DFT results

DFT (PBE) predicts that WMo2TiTe8 (Pmm2, orthorhombic) has a calculated band gap of 0.00 eV.
PET-OMat-S (machine-learned potential) predicts that GaMo4Se4S4 (Cm, monoclinic) (ε_[001] = -1.5%, uniaxial) has a volume of 19.1 Å³ per atom.
PET-OMat-S (machine-learned potential) predicts that IrCo2RuSi8 (R3m, rhombohedral) has a bulk modulus of 154 GPa.
PW91 gives 2H-Si0.5Ge0.5 a lowest optical phonon at the zone centre (negative if imaginary) of 71.36 cm⁻¹.
DFT-LDA predicts that ilmenite-type MnSnO3 (R-3) (-3% biaxial strain in the (0001) plane) has a largest spin moment on one atom of 4.671 μB.
revPBE+D3 gives ordered ZnS0.5Se0.5 (P3m1, trigonal) ((0001) biaxial strain, ε_∥ = +3%, ε_⊥ = 0) an energy relative to the unstrained cell of 17.35 meV/atom and a mean in-plane stress, positive in tension of 4.495 GPa.
DFT (PBEsol) gives ordered Ta0.125Nb0.875C (P2/m, monoclinic) (constrained to the TaNb7N8 lattice) a density of states within about 0.4 eV of the Fermi level of 0.334 states/eV per atom.
revPBE+D3 predicts that GeSi3O8 (P-4m2) (remark: doubtful) has a hole mass (harmonic mean over directions) of 1.764 m_e.
r2SCAN meta-GGA gives ZB GaAs a bulk modulus of 72 GPa. Experimentally, it has a bulk modulus of 75.3 GPa (zincblende).
PET-OMAD-S (machine-learned potential) gives Ga5VTi (Pmc2_1, orthorhombic) (remark: without LO-TO splitting) a top optical phonon of 279 cm⁻¹.
DFT (PBE) predicts that LuLiCs2Cl6 (R-3m, rhombohedral) (+2.4% strain along the [11-20] axis, no transverse cell relaxation) has a mean electron mass of 1.27 electron masses.
SevenNet-0 (machine-learned potential) gives BiTaO4 (P-4m2) a volume of 12.6 Å³ per atom. As measured, BiTaO4 (Pnna) has a volume of 13.72 Å³/atom (diffraction).
TPSS gives Li4AgInSn2 (R-3m) (remark: doubtful: it includes the strain energy of another functional's geometry) an energy of formation of -0.30 eV per atom.
SevenNet-l3i5 (machine-learned potential) gives V3AlO6 (Pm, monoclinic) (remark: doubtful: it relaxed to a cell whose proportions differ from the given one's by over 8%) a shear modulus (Hill average) of 50.53 GPa, a Young's modulus (Hill average) of 137.1 GPa, a Poisson's ratio (Hill average) of 0.357, a longitudinal speed of sound in a polycrystal of 7.349 km/s, a transverse speed of sound in a polycrystal of 3.466 km/s and an elastic Debye temperature of 524.0 K.
DFT (PBE) gives Mo3W2TaC6 (P3m1, trigonal) ((0001) plane strained biaxially by +0.75%) a volume of 10.8 Å³ per atom.
vdW-DF predicts that Nb4Mo2C3N3 (P3m1, trigonal) has a calculated band gap of 0.00 eV.
PET-OMAD-S (machine-learned potential) predicts that NbSiC2 (R3m, rhombohedral) (ε_[1-100] = +0.75%, uniaxial) has a volume of 12.2 Å³ per atom.
DFT (PBEsol) gives ZnSe (P42/mnm) an elastic constant C33 of 113.6 GPa, an elastic constant C44 of 21.35 GPa, a Poisson's ratio (Hill average) of 0.357, a longitudinal speed of sound in a polycrystal of 4.074 km/s and an elastic Debye temperature of 224.2 K. When ZnSe (F-43m) is measured, the longitudinal speed of sound is 4.58 km/s and the Debye temperature is 270 K (calorimetric, T to 0 limit, from fit to heat capacity data). When ZnSe (zinc blende, F-43m) is measured, the Poisson's ratio is 0.28.
PET-OMat-S (machine-learned potential) predicts that ZrTiGe2Si2 (C2) has a volume of 16.5 Å³ per atom.
MACE-MPA-0 (machine-learned potential) predicts that Cu12Sn3Sb (Pmm2) has an energy of formation of 0.02 eV per atom.
bond-order (force field) gives ordered CdSe0.5Te0.5 (P3m1, trigonal) (remark: without LO-TO splitting) a top optical phonon of 215 cm⁻¹.
r2SCAN meta-GGA gives a 2D slab of Sb2Te3 (-1.5% in-plane biaxial strain) an electron affinity of 3.81 eV.
DFT (PBEsol) gives Pt3Fe (P4/mmm, tetragonal) (pressurized to 4.5 GPa) a net moment of 0.00 μB per atom. Measurements on Fe0.25Pt0.75 (alloy, Fm-3m) at ambient pressure find a saturation moment per atom of 0.94 μB (4.2 K, magnetization).
DFT (PBEsol) predicts that rhombohedral perovskite CsGeCl3 (constrained to the CsGeBr3 lattice) has a shear modulus (Hill average) of 4.84 GPa, a Young's modulus (Hill average) of 10.91 GPa, an elastic constant C11 of 10.92 GPa, an elastic constant C12 of 0.90 GPa and an elastic constant C13 of 2.75 GPa.
DFT (PBEsol) predicts that ordered Cd0.2Zn0.8Se (I-4m2, tetragonal) has a hole mass (harmonic mean over directions) of 0.204 m_e.
PBE+U gives Ti2LaLiO6 (Pmm2, orthorhombic) (remark: doubtful) a mean electron mass of 0.89 electron masses.
PET-OMat-S (machine-learned potential) predicts that ScZnGe (P-62m) has an elastic constant C44 of 50.43 GPa, a Poisson's ratio (Hill average) of 0.311, a longitudinal speed of sound in a polycrystal of 4.850 km/s, a transverse speed of sound in a polycrystal of 2.538 km/s and an elastic Debye temperature of 323.7 K.
rVV10 predicts that Zr2MoSe6 (C2/m, monoclinic) (remark: not the ground state) has a volume of 24.2 Å³ per atom.
B3LYP predicts that CaNaAsO4 (Pnma, orthorhombic) ((001) plane strained biaxially by +1.5%) has a calculated smallest direct gap of 5.668 eV.
HSE06@PBE predicts that AlInCdO4 (Imma, orthorhombic) has a calculated band gap of 2.86 eV.
PET-MAD-S 1.6 (machine-learned potential) predicts that Zr2Hf2CN3 (R-3m, rhombohedral) has a bulk modulus of 214 GPa.
r2SCAN meta-GGA predicts that ZnBi2TiO6 (R3) has a mean electron mass of 1.36 electron masses.